r2SCAN+rVV10 run on Cs2TaNiTe4 (C2/c, no. 15) finished: formation energy per atom = -0.75 eV/atom
DFT (r2SCAN) run on Ti16Si32N (Pmm2, no. 25), no spin finished: formation energy per atom = -0.51 eV/atom
r2SCAN+rVV10 run on B2 YMg (Pm-3m) finished: formation energy per atom = -0.11 eV/atom; vs experimental value: formation enthalpy -25.3 kJ/mol (by calorimetry)
DFT (r2SCAN) run on CaO finished: elastic shear modulus = 82 GPa, Young's modulus = 199 GPa; vs experimental value: shear modulus 80.59 GPa (300 K), Young's modulus 200 GPa (ceramic)
DFT (r2SCAN) run on niocalite (Ca7NbSi4O17F) finished: density = 3.29 g/cc, formation energy ΔEcp relative to the most competing phases = -11 meV per atom, E_coh per atom = 6.31 eV/atom; vs experimental value: density 3.3 g/cm³ (niocalite, calculated from X-ray cell)
DFT (r2SCAN) run on CsMo3S3(12-30) (P6_3/m, no. 176) finished: surface energy per unit area = 0.25 J/m2
DFT (r2SCAN) run on CrNbI6 (R3, no. 146) finished: elastic shear modulus = 6 GPa, Young's modulus = 15 GPa
DFT (r2SCAN) run on Ca2Cu2Ag(111) (Cmmm, no. 65) finished: vacuum work function = 3.12 eV
r2SCAN+rVV10 run on Dy4HgSe2 (R-3m, no. 166) (remark: 4f moments left out; the magnetic order is undecided) finished: maximum atomic magnetic moment μ_max = 0.15 μ_B, volume magnetization μ0M = 0.05 T, absolute spin polarisation at the Fermi level = 27 %
DFT (r2SCAN) run on DyPdBi (F-43m), interstitial H (remark: 4f moments left out) finished: binding energy for single-H insertion = -0.96 eV, change in cell volume induced by one extra hydrogen atom = 1.3 Å³, change in total magnetic moment of the cell on adding one H atom = 0.00 μ_B
hybrid DFT (HSE06) run on YAl16Sb15O48 (R3, no. 146) finished: computed band-gap energy (incl. SOC) = 3.84 eV
DFT (r2SCAN) run on MnNi5 (Cmmm, no. 65), Ne_i center (remark: with the framework broken) finished: binding energy for single-Ne insertion = -7.80 eV
DFT (r2SCAN) run on Cs2K2TeO5 (P4_2/mnm, no. 136), C_i center (remark: with the framework broken) finished: binding energy for single-C insertion = -0.78 eV
hybrid DFT (HSE06) run on weberite-type Sm3TaO7 (Cmcm, no. 63) (remark: 4f moments left out) finished: total magnetic moment per atom = 0.00 μ_B/atom
DFT (r2SCAN) run on HfCoGe (Pnma) finished: V/N = 15.1 Å³ per atom
DFT (r2SCAN) run on K2Au3Pb (Pmma, no. 51) finished: formation energy per atom = -0.35 eV/atom